First-principles data

Compound & Symmetry & Theory & Calculated bandgap [eV] & expt. \\
\hline
Co3 Ga2 Ta1 & P-3m1 & GGA-PBEsol & 0.00 & - \\
spinel Mg2GeO4 & - & r²SCAN+rVV10 & 4.14 & Mg2GeO4 (spinel, Fd-3m): optical gap = 5.1 eV (film, spectroscopic ellipsometry) \\
Sn2O3 & R-3 & HSE06 hybrid DFT & 3.22 & - \\
Dion–Jacobson layered perovskite KCa2Nb3O10 & P21/m & HSE06 hybrid DFT & 3.50 & optical gap = 3.5 eV (at an unstated temperature) \\
Ag2 S1 & Cmcm & HSE06 hybrid DFT & 1.69 & Ag2 S1 (monoclinic, P21/c): band gap = 1.0 eV \\
Mg3 Nb6 O11 & P-3m1 & HSE06 hybrid DFT & 1.22 & - \\
Co1 Ge1 Nb4 & P4/mcc & GGA-PBEsol & 0.00 & - \\
B2 O6 Sr1 Zr1 & R-3 & HSE06 hybrid DFT & 6.49 & - \\